When tetragonal K2TeBr6 (potassium hexabromotellurate(IV)) in P4/mnc, tetragonal is calculated with PET-MAD-S 1.6 (machine-learned potential), the V/N is 34.2 Å3/atom. Measurements on K2TeBr6 (Fm-3m) find a volume of 34.47 Å³/atom (diffraction). We ran DFT-PBEsol on paraelectric lithium metaniobate (ε_biax = -1.5% in the (0001) plane) and found that its V/N is 10.4 Å3/atom. As measured, unstrained LiNbO3 (R-3c) has a volume of 10.29 Å³/atom (diffraction). We ran revPBE+D3(BJ) on rhombohedral SrMgSeTe in R3m, rhombohedral and found that its V/N is 27.5 Å3/atom. We ran PBE+D3(BJ) on Ga2TeSe in R3m (at 3 GPa) and found that its V/N is 25.1 Å3/atom. When rhombohedral BiSb (bismuth antimonide) in R3m, rhombohedral (ε_biax = +3% in the (11-20) plane) is calculated with DFT-PBE, the V/N is 35.8 Å3/atom. When rhombohedral GaAlNSb in R3m, rhombohedral is calculated with rev-vdW-DF2, the V/N is 18.6 Å3/atom. When NbN in Fm-3m is calculated with PET-OMat-S (machine-learned potential), the V/N is 11.1 Å3/atom. Measurements on it find a volume of 10.52 Å³/atom (diffraction). We ran SevenNet-l3i5 (machine-learned potential) on monoclinic Rb2TeO3 (rubidium tellurite) in C2/m, monoclinic and found that its V/N is 24.8 Å3/atom. As measured, it has a volume of 22.73 Å³/atom (diffraction).